HSEsol gives LaYPtZn (Amm2, #38) a calculated electronic band gap of 0.00 eV.

DFT-LDA predicts that ordered Hg0.2Zn0.8S (I-4, #82) (+1.6% biaxial (001) strain at constant perpendicular cell length) has a calculated electronic band gap of 1.11 eV.

PET-OMat-S (machine-learned potential) predicts that Sn2Pb5Si (R3m, #160) has an isotropic shear modulus μ (Hill approximation) of 10.31 GPa, an E_Hill of 27.87 GPa, an elastic modulus C11 of 46.73 GPa, an elastic modulus C12 of 25.25 GPa, an elastic modulus C13 of 20.94 GPa and an elastic modulus C33 of 53.03 GPa.

r²SCAN+rVV10 predicts that Sn4As7N (R3, #146) has an average DOS within approximately ±0.4 eV of the Fermi level of 0.287 states/eV per atom.

HSE06 hybrid DFT gives Ti2B (R-3m, #166) a frequency of the lowest Γ-point optical mode (negative values denote imaginary frequencies) of 271.7 cm⁻¹.

DFT-LDA predicts that Pt2CuAl (I4/mmm, #139) has an enthalpy of formation of -0.72 eV per atom.

r²SCAN0 predicts that Cs3AuC4N4 (R3c, #161) has a calculated electronic band gap of 6.26 eV.

HSE06 hybrid DFT gives rhombohedral potassium metaniobate a calculated electronic band gap of 3.89 eV.

PET-OMAD-S+D3(BJ) (machine-learned potential) predicts that Zr3SeS5 (R3, #146) ((0001) biaxial strain, ε = +0.5%) has an E(ε) − E(0) of 0.506 meV/atom and a mean in-plane normal stress in the tension-positive convention of 0.762 GPa.

r2SCAN meta-GGA gives RbNa2CuO2 (I4/mmm, #139) (remark: doubtful) a hole effective mass (harmonic mean over directions) of 2.711 m_e.

r²SCAN+rVV10 gives rhombohedral graphite (carbon) (R-3m, #166) a volume per atom of 8.7 Å³ per atom. In the lab, C (R-3m) shows a volume of 8.74 Å³/atom (diffraction).

r2SCAN meta-GGA gives Ni2CuAl3 (Cmmm, #65) (pressurized to 5 GPa) an average DOS within approximately ±0.2 eV of the Fermi level of 0.251 states/eV per atom.

PET-OMat-S+D3(BJ) (machine-learned potential) gives ZrSiC2 (P3m1, #156) (pressurized to 10 GPa) a volume per atom of 12.5 Å³ per atom.

vdW-DF3-opt2 predicts that InSiS3 (P-31m, #162) ((0001) biaxial strain, ε = +1%) has a volume per atom of 22.0 Å³ per atom.

r2SCAN meta-GGA gives SrPt5 (P6/mmm) (-1.2% biaxial strain in the (10-10) plane) a calculated electronic band gap of 0.00 eV.

MACE-MPA-0 (machine-learned potential) predicts that CaScLi2Ga2 (P-3m1, #164) (using the CaScCu2Ga2 cell parameters) (remark: without LO-TO splitting) has a highest optical phonon frequency at Γ of 420 cm⁻¹.

HSE06 hybrid DFT gives Al5B2P2N5 (R3m, #160) an average DOS within approximately ±0.4 eV of the Fermi level of 0.084 states/eV per atom.

DFT-LDA predicts that W2Ag (Fmmm, #69) has a volume per atom of 15.6 Å³ per atom.

HSE06 hybrid DFT gives MnNi5Sn2N2 (I4/mmm, #139) a calculated electronic band gap of 0.00 eV.

HSE06 hybrid DFT predicts that zinc blende Si0.5Ge0.5 (F-43m, #216) (+4.5% [001]/[110] shear strain) has a calculated direct gap Eg,dir of 2.141 eV.

LDA (VWN) gives BiTeCl (bismuth tellurium chloride) (P6_3mc, #186) a calculated electronic band gap of 1.08 eV. When BiTeCl (P63mc) is measured, the band gap is 0.77 eV (an absorption edge that doping may raise slightly, at 5 K, by infrared transmission, on thin flakes).

HSE06 hybrid DFT predicts that Ca3PIBr2 (P4/mmm, #123) has an elastic modulus C13 of 13.71 GPa, an elastic modulus C33 of 90.17 GPa, an elastic modulus C44 of 19.13 GPa, a Poisson's ratio (Hill) of 0.231, a longitudinal wave speed cL in a polycrystal of 4.479 km/s and a S-wave velocity of the polycrystalline material of 2.649 km/s.

r²SCAN+SOC gives NbMoRuPt (Ama2, #40) a volume per atom of 15.6 Å³ per atom.

r2SCAN meta-GGA gives NaLaOsH6 (F-43m, #216) a frequency of the lowest Γ-point optical mode (negative values denote imaginary frequencies) of 134.2 cm⁻¹, a direction-averaged optical dielectric constant of 4.879, a directionally averaged long-wavelength refractive index of 2.209 and a birefringence n∥ − n⊥ relative to the optic axis of 0.000.